Simulation summary

Calculations on SrAl2Si2O8 (P-3c1) with r2SCAN shifted to the HSE06 gap yield a n_o(589 nm) of 1.56 and a refractive index along the c axis at 589 nm of 1.57. Experiment gives SrAl2Si2O8 (C2/c) a refractive index of 1.5871 (at 589 nm, greatest principal value, immersion). Experiment gives SrAl2Si2O8 (phase not stated) a refractive index of 1.582 (at 589 nm, middle principal value, synthetic fibres, feldspar structure uncertain). With r2SCAN shifted to the HSE06 gap, we obtain for CaBiO2Br (#11) a refractive index at 589 nm nearly normal to the bc plane of 2.00, a n (E ∥ b, λ = 589 nm) of 2.08 and a n(589 nm) at 6° from c of 2.11. Calculations on C10H20Cl2CuN4O10 (#2) with r2SCAN+rVV10 shifted to the HSE06 gap yield a refractive index at 589 nm for light polarized at 33° to a of 1.51, a refractive index at 589 nm for light polarized at 57° to a of 1.74 and a n (λ = 589 nm, E at 29° to b) of 1.83. With r2SCAN+rVV10 shifted to the HSE06 gap, we obtain for SrAg2HgBr6 (#146) a n_o(589 nm) of 2.19 and a refractive index along the c axis at 589 nm of 2.18. Calculations on Ag2MgSiSe4 (#121) with r2SCAN+rVV10 shifted to the HSE06 gap yield a n_o(589 nm) of 2.66 and a refractive index along the c axis at 589 nm of 2.78. With r2SCAN shifted to the HSE06 gap, we obtain for Sr3B2N4 (Immm) a refractive index n_a at 589 nm of 1.94, a n (E ∥ b, λ = 589 nm) of 1.96 and a refractive index along the c axis at 589 nm of 2.25. With r2SCAN+U shifted to the HSE06 gap, we obtain for PbCdMn2F8 (Cmmm) a refractive index n_a at 589 nm of 1.61, a n (E ∥ b, λ = 589 nm) of 1.61 and a refractive index along the c axis at 589 nm of 1.64. With r2SCAN+rVV10 shifted to the HSE06 gap, we obtain for K2Ca3Cl8 (#12) a refractive index at 589 nm nearly normal to the bc plane of 1.60, a n(589 nm) at 6° from c of 1.60 and a n (E ∥ b, λ = 589 nm) of 1.61. Calculations on CsCd3Br7 (C2/m) with r2SCAN+rVV10 shifted to the HSE06 gap yield a refractive index at 589 nm for light polarized at 38° to a of 1.97, a n(589 nm) at 30° from c of 2.08 and a n (E ∥ b, λ = 589 nm) of 2.10. Calculations on Na4PuMo4O16 (#88) with r2SCAN shifted to the HSE06 gap yield a n_o(589 nm) of 1.95 and a refractive index along the c axis at 589 nm of 1.94. Calculations on La2ZnRuO6 (#148) with r2SCAN shifted to the HSE06 gap yield a n_o(589 nm) of 3.88 and a refractive index along the c axis at 589 nm of 4.36. With r2SCAN+U+rVV10 shifted to the HSE06 gap, we obtain for MgMn2I6 (C2/m) a n(589 nm) at 35° from c of 2.16, a refractive index at 589 nm for light polarized at 49° to a of 2.23 and a n (E ∥ b, λ = 589 nm) of 2.23. Calculations on Pb3Te2Cl2 (#12) with r2SCAN+rVV10 shifted to the HSE06 gap yield a n(589 nm) at 32° from c of 2.96, a refractive index at 589 nm for light polarized at 16° to a of 4.12 and a n (E ∥ b, λ = 589 nm) of 5.03. With r2SCAN+rVV10 shifted to the HSE06 gap, we obtain for (Cl3)(AsF6) (#14) a n (E ∥ b, λ = 589 nm) of 1.58, a refractive index at 589 nm for light polarized at 22° to a of 1.59 and a n(589 nm) at 57° from c of 1.84. Calculations on SrLaAgSeS2 (#63) with r2SCAN+rVV10 shifted to the HSE06 gap yield a refractive index n_a at 589 nm of 2.63, a n (E ∥ b, λ = 589 nm) of 2.57 and a refractive index along the c axis at 589 nm of 2.59. Calculations on SrO2 (Pnma) with r2SCAN shifted to the HSE06 gap yield a refractive index n_a at 589 nm of 1.64, a n (E ∥ b, λ = 589 nm) of 1.66 and a refractive index along the c axis at 589 nm of 1.82. Calculations on FeZrI6 (P-31m) with r2SCAN+U+rVV10 shifted to the HSE06 gap yield a n_o(589 nm) of 2.52 and a refractive index along the c axis at 589 nm of 2.76. Calculations on C16H17BrN2O4 (P-1) with r2SCAN+rVV10 shifted to the HSE06 gap yield a n (λ = 589 nm, E at 29° to b) of 1.64, a refractive index at 589 nm for light polarized at 3° to a of 1.84 and a n(589 nm) at 25° from c of 2.06. Calculations on C5H10N7NaO2 (#2) with r2SCAN+rVV10 shifted to the HSE06 gap yield a n (λ = 589 nm, E at 54° to b) of 1.58, a refractive index at 589 nm for light polarized at 32° to a of 1.64 and a n(589 nm) at 34° from c of 1.75. With r2SCAN shifted to the HSE06 gap, we obtain for antimony sesquioxide (Sb2O3) (#19) a refractive index n_a at 589 nm of 2.24, a n (E ∥ b, λ = 589 nm) of 2.23 and a refractive index along the c axis at 589 nm of 2.21. Measurements on Sb2O3 (cubic, Fd-3m) find a refractive index of 2.087 (at 589 nm, 298 K). Measurements on Sb2O3 (listed as 6-coordinated Sb) find a refractive index of 2.29 (at 589 nm, mean over crystal directions). Calculations on CaMgTi2O6 (#146) with r2SCAN shifted to the HSE06 gap yield a n_o(589 nm) of 2.15 and a refractive index along the c axis at 589 nm of 1.99. With r2SCAN shifted to the HSE06 gap, we obtain for Sr10Mg5W3Mo2O30 (#87) a n_o(589 nm) of 2.16 and a refractive index along the c axis at 589 nm of 2.17. Calculations on Eu2SiO4(CO3) (P-1) with r2SCAN shifted to the HSE06 gap yield a n(589 nm) at 13° from c of 1.86, a n (λ = 589 nm, E at 18° to b) of 2.04 and a refractive index at 589 nm for light polarized at 24° to a of 2.10. With r2SCAN+rVV10 shifted to the HSE06 gap, we obtain for dilanthanum trisulfide (La2S3) (#12) a refractive index at 589 nm normal to the ab plane of 2.38, a n (E ∥ b, λ = 589 nm) of 2.43 and a refractive index n_a at 589 nm of 2.44. In experiments on La2S3 (phase not stated), the refractive index is 2.85 (at 589 nm, only one index listed). Calculations on LaAtCl2 (#11) with r2SCAN+rVV10 shifted to the HSE06 gap yield a refractive index at 589 nm for light polarized at 3° to a of 2.16, a n (E ∥ b, λ = 589 nm) of 2.25 and a n(589 nm) nearly ⊥ ab of 2.27. Calculations on gold monofluoride (AuF) (#141) with r2SCAN shifted to the HSE06 gap yield a n_o(589 nm) of 2.53 and a refractive index along the c axis at 589 nm of 2.44. With r2SCAN shifted to the HSE06 gap, we obtain for Cd2(BO3)(OH)·H2O (#1) a n(589 nm) at 36° from c of 1.68, a refractive index at 589 nm for light polarized at 55° to a of 1.75 and a n (λ = 589 nm, E at 21° to b) of 1.75. Calculations on TlMnTiCl6 (Cc) with r2SCAN+U+rVV10 shifted to the HSE06 gap yield a n (E ∥ b, λ = 589 nm) of 1.90, a refractive index at 589 nm for light polarized at 16° to a of 1.90 and a n(589 nm) at 16° from c of 1.92. With r2SCAN shifted to the HSE06 gap, we obtain for CuMoO3F2 (#11) a n(589 nm) nearly ⊥ ab of 1.96, a refractive index at 589 nm for light polarized at 4° to a of 2.06 and a n (E ∥ b, λ = 589 nm) of 2.08. Calculations on RbNdTa2O7 (#123) with r2SCAN shifted to the HSE06 gap yield a n_o(589 nm) of 1.96 and a refractive index along the c axis at 589 nm of 2.00. Calculations on BiCuPtSe3 (#19) with r2SCAN shifted to the HSE06 gap yield a refractive index n_a at 589 nm of 4.51, a n (E ∥ b, λ = 589 nm) of 4.63 and a refractive index along the c axis at 589 nm of 4.78. With r2SCAN shifted to the HSE06 gap, we obtain for CaCu(CO3)2 (P-1) a n(589 nm) at 40° from c of 1.57, a n(589 nm) at 51° from c of 1.77 and a refractive index at 589 nm for light polarized at 28° to a of 1.84.